SrSnO3 (space group Imma, orthorhombic) by TPSSh → theoretical largest spacing between adjacent energy levels near the Fermi level 2.912 eV, theoretical E_LUMO − E_HOMO 2.912 eV; vs measured: SrSnO3 (Pnma): band gap 4.1 eV
Cs4HBr3 (space group Cmmm, orthorhombic), neutral native H interstitial, supercell of 32 atoms by B3LYP → theoretical largest spacing between adjacent energy levels near the Fermi level 2.651 eV, theoretical E_LUMO − E_HOMO 1.147 eV, total spin magnetic moment of the cell 1 Bohr magnetons, maximum atom-resolved spin moment 0.025 Bohr magnetons
ordered AlP0.5Sb0.5 (space group Cm, monoclinic), Se atom occupying a P lattice site (site 1 of 3), x_Se = 11.1% by HSE06 → theoretical largest spacing between adjacent energy levels near the Fermi level 1.255 eV, theoretical E_LUMO − E_HOMO 0.000 eV
ordered Mg1.5Zn0.5SnO3 (space group Pm, monoclinic), neutral O vacancy defect (next to 4 Mg), supercell of 24 atoms by evGW@r2SCAN → theoretical largest spacing between adjacent energy levels near the Fermi level 2.140 eV, theoretical E_LUMO − E_HOMO 2.140 eV
CdZn2O3 (space group I-4m2), Fe substituting for Zn, 1 in 10 by HSE06 (remark: doubtful: the moment doesn't fit the electron count, so bands are partly filled on this k-mesh) → theoretical largest spacing between adjacent energy levels near the Fermi level 1.429 eV, theoretical E_LUMO − E_HOMO 0.000 eV, total spin magnetic moment of the cell 4.5 Bohr magnetons, maximum atom-resolved spin moment 3.947 Bohr magnetons
Mg2Cu4Si2S2SbTe5 (space group P1, triclinic), near configuration by r2SCAN+D4+SOC → theoretical largest spacing between adjacent energy levels near the Fermi level 0.806 eV, theoretical E_LUMO − E_HOMO 0.000 eV
RbTlO (space group C2/m), neutral Rb vacancy, 36-atom cell by r2SCAN+rVV10 → theoretical largest spacing between adjacent energy levels near the Fermi level 1.566 eV, theoretical E_LUMO − E_HOMO 0.000 eV
hexagonal LiO (space group P63/mmc, hexagonal) by AM05 → theoretical largest spacing between adjacent energy levels near the Fermi level 2.413 eV, theoretical E_LUMO − E_HOMO 2.413 eV; vs measured: optical gap 3.0 eV (powder, 295 K, UV/Vis diffuse reflectance)
enargite-type Cu3PS4 by DD-r2SCANH → theoretical largest spacing between adjacent energy levels near the Fermi level 2.159 eV, theoretical E_LUMO − E_HOMO 2.159 eV
AgInGeS4 (space group I-4) by HISS → theoretical largest spacing between adjacent energy levels near the Fermi level 3.244 eV, theoretical E_LUMO − E_HOMO 3.244 eV
B2NP (space group P-4m2, tetragonal) by HSE06 → theoretical largest spacing between adjacent energy levels near the Fermi level 2.075 eV, theoretical E_LUMO − E_HOMO 2.075 eV
fergusonite LaNbO4 (space group C2/c, monoclinic), S atom occupying an O lattice site (site 2 of 2), 1/16 substitution by LDA → theoretical largest spacing between adjacent energy levels near the Fermi level 2.686 eV, theoretical E_LUMO − E_HOMO 2.686 eV; vs measured: undoped LaNbO4 (monoclinic fergusonite, C2/c): band gap 4.35 eV (powder, UV-vis diffuse reflectance)
cubic MgZrF6, vanadium atom occupying a Zr lattice site, 1/4 substitution by HSE06 (remark: doubtful) → theoretical largest spacing between adjacent energy levels near the Fermi level 3.478 eV
HfSnS4, P atom occupying a S lattice site (next to 1 Hf and 2 Sn) in a sheet, x_P = 6.25% by HSE06 → theoretical largest spacing between adjacent energy levels near the Fermi level 1.468 eV, theoretical E_LUMO − E_HOMO 1.468 eV, total spin magnetic moment of the cell 1 Bohr magnetons, maximum atom-resolved spin moment 0.507 Bohr magnetons
RbSn2Cl5 (space group I4/mcm, tetragonal) by LDA+SOC → theoretical largest spacing between adjacent energy levels near the Fermi level 2.740 eV, theoretical E_LUMO − E_HOMO 2.740 eV
PtS2 (space group Fd-3m, cubic), neutral Pt vacancy defect, supercell of 24 atoms by DD-r2SCANH (remark: doubtful: the cell, or its vacuum, may be too small for this result) → theoretical largest spacing between adjacent energy levels near the Fermi level 0.791 eV, theoretical E_LUMO − E_HOMO 0.791 eV; vs measured: undoped PtS2 (P-3m1): band gap 0.7 eV (powder, quoted from Hulliger)